Computed values

Compound	Symmetry	Case	Method	Computed bandgap energy [eV]	experimental value
Gd2O3	Ia-3	-	BLYP	3.07	band gap = 5.6 eV
PbFeO4B	Pnma, no. 62	-	DFT-r2SCAN	1.57	-
alpha-cobalt(II) iodide	P-3m1, no. 164	-	HSE06, corrected for spin-orbit coupling	2.68	-
InPS4	I-4	-	B3LYP	3.72	band gap = 3.44 eV
rock-salt CaSe	Fm-3m	on the r2SCAN+rVV10 structure	G0W0@r2SCAN, plus r2SCAN's shift by spin-orbit coupling	3.87	band gap = 3.85 eV (NaCl type, single crystal, 2 K, indirect, X conduction band to Γ valence band)
CaIrO3	Cmcm	-	DFT-HSE06	1.32	band gap = 0.34 eV (post-perovskite, resistivity)
beta-K2SO4-type barium orthosilicate	-	-	revPBE+D3	4.99	-
iridium(III) sulfide (Ir2S3)	Pbcn, no. 60	-	DFT-r2SCAN	1.03	-
SrSeO4	P21/c	-	DFT-r2SCAN	4.62	-
CdCs2Ge3S8	P2_12_12_1, no. 19	cell and ions relaxed in r2SCAN+rVV10	DD-RSH-CAM with r2SCAN's spin-orbit coupling	4.39	band gap = 3.38 eV (orthorhombic)
cobalt triphosphide (CoP3)	Im-3, no. 204	at the r²SCAN equilibrium geometry	DFT-HSE06	0.20	optical gap = 0.45 eV (at an unstated temperature)
ordoñezite (zinc antimonate)	-	-	HSEsol	3.02	band gap = 3.31 eV (single crystal, 295 K, UV-vis absorption edge)
B1 lithium bromide	-	at the r²SCAN equilibrium geometry	r2SCAN's gap plus its shift to 300 K, by r2SCAN's harmonic phonons, and in part a learned potential's expansion of a structure that it relaxed and DFT didn't	5.02	band gap = 7.6 eV (NaCl structure)
orthorhombic zinc monoarsenide	-	at the r²SCAN equilibrium geometry	mBJ	0.89	band gap = 0.9 eV (diffuse reflectance)
half-Heusler NiMnSb	-	-	r2SCAN0	0.00	band gap = 0 eV (C1_b half-Heusler, metallic, no gap)
spinel iron orthogermanate	-	-	r2SCAN0	3.34	optical gap = 2.3 eV (spinel, single crystal, approximate, optical absorption edge)